| Crystal | Symmetry | System | Theory | Remark | Result | observed |
|---|---|---|---|---|---|---|
| Pb2CdSTe2 | P-3m1 | - | SCAN | doubtful: it includes the strain energy of another functional's geometry | enthalpy of formation -0.4 eV atom⁻¹ | - |
| Ba2Al7Si | P-4m2 | - | HSE | - | theoretical E_gap 0.0 eV | - |
| AgCaAsS4 | I-4 | - | mBJ | doubtful | conduction-band effective mass 1.12 m0 | - |
| NiGe | P4/nmm | -4.5% (110) biaxial strain | r²SCAN | - | V/N 12 A^3/atom | unstrained NiGe (Pnma): volume = 13.40 Å³/atom (diffraction) |
| LaCuS2 | P3m1 | at 3 GPa | GGA-PBEsol | - | V/N 21 A^3/atom | LaCuS2 (P21/c) at ambient pressure: volume = 20.70 Å³/atom (diffraction) |
| AuAg3 | I4/mmm | -1% biaxial strain in the (001) plane | EAM (force field) | - | V/N 17 A^3/atom | - |
| LuTaP2 | P63/mmc | - | HSE | - | lowest optical phonon frequency at Γ (imaginary shown as negative) 72.67 cm⁻¹ | - |
| CuSn2 | R-3m | at the lattice parameters of AuSn2 | HSE | - | electronic DOS in a window of about ±0.2 eV centered on the Fermi energy 0.457 states/eV per atom | - |
| HfZrPb | P4/nmm | - | r²SCAN | - | enthalpy of formation -0.2 eV atom⁻¹ | - |
| TiV2TaC4 | R3m | - | optB88-vdW | - | electronic DOS in a window of about ±0.2 eV centered on the Fermi energy 0.440 states/eV per atom | - |
| NbV2C2 | R-3m | - | r2SCAN+SOC | - | electronic DOS in a window of about ±0.2 eV centered on the Fermi energy 0.498 states/eV per atom | - |
| Y3PdAg2 | P4/mmm | - | r²SCAN | - | unit-cell parameter a 3.566 Å; unit-cell parameter c 10.85 Å; density 7.089 g/cm3; nearest-neighbor distance averaged over all atoms 3.083 Å; Ag–neighbour distance averaged over the 8 closest atoms 3.132 Å | - |
| MgCdZn2O4 | I-42m | - | GGA-PBEsol | doubtful | total (electronic + ionic) dielectric constant 10 | - |
| Zn3CdSSe2Te | P1 | -0.8% strain applied along the [001] axis | r²SCAN | without LO-TO splitting | top zone-centre optical mode 290 cm⁻¹ | - |
| SrPdTe | P-6m2 | - | GGA-PBEsol | - | electronic DOS in a window of about ±0.2 eV centered on the Fermi energy 0.201 states/eV per atom; average vF 3.661 10⁵ m/s; Hill shear modulus 26.63 GPa; Young's modulus (Voigt–Reuss–Hill average) 69.79 GPa; C11 126.5 GPa; C12 78.11 GPa | - |
| In5AlN6 | R3 | - | MS-B86bl | - | theoretical E_gap 0.4 eV | - |
| BaTaNO2 | P4mm | - | LDA | - | hole eff. mass (directional harmonic avg.) 0.468 m0 | - |
| W2IrRh | P4/mmm | - | r2SCAN+SOC | - | electronic DOS in a window of about ±0.2 eV centered on the Fermi energy 0.449 states/eV per atom; average vF 6.836 10⁵ m/s | - |
| TiAg2 | P4/nmm | - | HSE | doubtful | electronic DOS in a window of about ±0.2 eV centered on the Fermi energy 0.322 states/eV per atom | - |
| InGaTe2 | P3m1 | -2.4% (0001) biaxial strain | PET-OMat-S+D3(BJ) (machine-learned potential) | without LO-TO splitting | top zone-centre optical mode 247 cm⁻¹ | - |
| NaAlS2 | R-3m | - | PET-OMAD-S (machine-learned potential) | - | C44 32.55 GPa; Poisson's ratio (Voigt–Reuss–Hill average) 0.229; polycrystalline longitudinal sound velocity 6.507 km s⁻¹; shear sound speed (polycrystalline) 3.857 km s⁻¹; Debye temperature derived from elastic moduli 487.5 K | - |
| SrIn2PbCl6 | R3 | - | GGA-PBEsol | - | Debye temperature derived from elastic moduli 118.2 K | - |
| Mg3CdO4 | P-6m2 | - | revTPSS | - | V/N 13 A^3/atom | - |
| LaMgAsO | P4/nmm | - | HSE | - | theoretical E_gap 1.9 eV | - |